Within r²SCAN, RbBaPt4 [F-43m] is found to have a magnetic moment of 0.00 μ_B/atom.
CaTlP3O9 [#188] was studied in r²SCAN, where its atomic volume equals 15.5 Å^3/atom.
monoclinic sodium yttrium chloride [#14] was studied in PET-MAD corrected by r2SCAN+rVV10, by classical dynamics, where its log10 Na self-diffusivity (or upper limit) in MD simulations with a DFT-corrected force field at T = 600 K and 2% Na-site vacancy concentration equals -6.93 cm²/s and its log σ_ion (or upper bound) for Na at T = 600 K and 2% Na-site vacancy concentration equals -2.29 log₁₀ of S/cm.
Within learned potential, on a structure that it relaxed and DFT didn't, the (0001) surface of Pt6B2Bi [R-3m] is found to have a ΔE_ads of C* (MLFF energy, MLFF-optimised geometry) of 3.37 eV.
Within r2SCAN+rVV10, a (110) slab of ZnTe (zinc telluride) is found to have an electron affinity Eea calculated with a semilocal XC functional of 3.39 eV and an ionization energy (IE) calculated with a semilocal XC functional of 5.32 eV. Experiment gives the (110) surface of ZnTe (F-43m) an ionisation energy of 5.76 eV ((110) face). Experiment gives ZnTe (cubic, F-43m) an electron affinity of 3.5 eV.
TiSi2-type titanium digermanide (compare: elements) was studied in PBEsol, where its Eg (PBEsol) equals 0.00 eV. When it is measured, the band gap is 0 eV (metallic, no gap).
CrVO4-type iron orthovanadate was studied in r2SCAN+U, where its calculated density equals 3.96 g/cm3 and its formation energy with respect to competing phases equals 4 meV/atom. Measurements on FeVO4 (P-1) find a density of 3.68 g/cm³.
Within r²SCAN, ScGaTeO6 [P312] is found to have an E_form of -2.16 eV/atom.